| crystal | space group | case | measured | functional | remark | work function [eV] |
|---|---|---|---|---|---|---|
| tetragonal B$_2$HfNi$_2$ | I4/mmm | (100) face, 10.2 Å film | - | DFT-PBEsol | - | 4.55 |
| rhombohedral Pd$_2$PtTe$_6$ | R$\bar{3}$ | (10$\bar{1}$1) face, 11.3 Å film | - | DFT-HSE06 | - | 4.99 |
| Ta$_2$Te$_3$ | - | $\mathrm{V_{Te}}^{0}$ defect (site 3 of 3) in a sheet, 30-atom cell | - | DFT-HSE06 | - | 4.39 |
| CuInRhZr | - | thin film exposing the (110) face, about 9 Å thick, with Au for the outermost Cu | - | DFT-r2SCAN | - | 4.13 |
| In$_3$Ir$_2$Mg$_3$Pd | - | thin film exposing the (10$\bar{1}$0) face, about 13 Å thick (on the ordered crystal's own axes), with Hg for the outermost In | - | DFT-PBEsol | - | 4.23 |
| rhombohedral Se$_6$TaZr$_2$ | R$\bar{3}$ | two-dimensional (2D) nanosheet, 1 layer | - | HSE06+D3(BJ) | - | 5.00 |
| LaNb2Al4 | I4/mmm | (100) surface, 10.5 Å film | - | DFT-HSE06 | - | 4.28 |
| MoSi2-type Al$_2$Os | - | (001) face, 16.6 Å film | - | DFT-HSE06 | doubtful | 2.82 |
| WRu2Zn | P4/mmm | (110) surface, 8.6 Å film | - | DFT-HSE06 | - | 4.95 |
| hexagonal Te$_2$Ti | P6$_3$mc | two-dimensional (2D) nanosheet, 2 layers | Te2Ti (1T-CdI2 type, P-3m1): work function = 5.5 eV ((001) face, very-low-energy electron diffraction) | HSE12s+SOC | doubtful: the result may have an error that comes from the set-up or the analysis | 4.75 |
| Cu$_2$Si$_2$Yb | - | thin film exposing the (100) face, about 8 Å thick, with Au for the outermost Cu | - | SOGGA | - | 4.36 |
| tetragonal Au$_4$Ca$_5$Ge | P4/mmm | (101) face, 10.4 Å film | - | DFT-r2SCAN | - | 3.32 |
| Fe4CoGa | P4/mmm | (101) surface, 10.8 Å film | - | DFT-PBEsol | - | 4.24 |
| V5MoFe4 | P4/mmm | (110) surface, 6.2 Å film | - | vdW-DF2 | doubtful | 4.93 |
| tetragonal AgPdSi$_2$Sr | I$\bar{4}$m2 | (100) face, 4.3 Å film | - | DFT (LDA) | - | 3.61 |
| LaGaAl3 | I4mm | (100) surface, 6.4 Å film | - | BEEF-vdW | - | 4.16 |
| CaLaCuGa | F-43m | (110) surface, 12.8 Å film | - | r2SCAN+SOC | - | 3.07 |
| hexagonal Pd$_2$SbY | P6$_3$/mmc | (10$\bar{1}$0) face, 11.7 Å film | - | DFT-PBEsol | - | 3.56 |
| tetragonal HfN$_4$Ti$_4$ | I4/m | (001) face, 6.3 Å film | - | r2SCAN+SOC | - | 2.59 |
| tetragonal Ba$_3$Sn$_2$ | P4$_3$2$_1$2 | (100) face, 9.8 Å film | - | DFT (LDA) | - | 2.75 |
| orthorhombic Mo$_3$V$_3$W$_2$ | Immm | (100) face, 4.6 Å film | - | DFT-HSE06 | - | 4.12 |
| cubic BiCuZn | F$\bar{4}$3m | (110) face, 4.4 Å film | - | DFT-PBEsol | - | 3.43 |
| Mg3Pd2In | P4/mmm | (110) surface, 4.4 Å film | - | DFT-PBEsol | - | 3.91 |
| Hf3TiP4 | P3m1 | (11-20) surface, 9.0 Å film | - | rev-vdW-DF2 | - | 4.35 |